Calculated properties

- Ba2ZrGeO6 in P4/mmm: GGA-PBEsol computed band gap 1.8 eV
- In2Ga2P3Sb in Amm2: HSE06 computed band gap 0.3 eV
- RhPt5 in C2/m: optB88-vdW computed band gap 0.0 eV
- B2 CoGa in Pm-3m, +1% uniaxial strain along [001]: LDA computed band gap 0.0 eV
- Rb3TeO3F3 in R3: HSE06 computed band gap 4.7 eV
- SrCaRh3Zn in R3m: HSE06 computed band gap 0.0 eV
- Mn3CoRu5Bi3 in Imm2: r²SCAN computed band gap 0.0 eV
- Mg8SeSTe6 in Pm, -1% uniaxial strain parallel to [010]: HSE06 computed band gap 3.3 eV
- Mg2SiO4 in P-3m1, -2.4% uniaxial strain along [1-100]: MVS computed band gap 6.1 eV; vs observed: unstrained Mg2SiO4 (forsterite, Pnma): band gap 8.7 eV (300 K, normal-incidence specular reflectance)
- IrSb in P63/mmc, +3.6% uniaxial strain along [1-100]: HSE06 computed band gap 0.0 eV
- AgCuMgSnTe4 in I-4, uniaxially strained by +2% along [001], zero transverse strain: GW (G0W0 from HSE06) computed band gap 0.8 eV
- lithium chloride in P63/mmc: HSE06 computed band gap 6.9 eV; vs observed: LiCl (Fm-3m): optical gap 8.6 eV (lowest absorption peak)
- MgHfN2 in R-3m: HSE06 computed band gap 2.2 eV
- Al6As5Sb in P3m1, cell parameters taken from Ga6As5Sb: LAK computed band gap 1.2 eV
- AuInTe4 in C2/m, biaxially strained by +1.5% in the (001) plane: HSE06 computed band gap 0.0 eV
- AuGaTe2 in P1, biaxially strained by -0.5% in the (001) plane: HSE06+D3(BJ) computed band gap 0.8 eV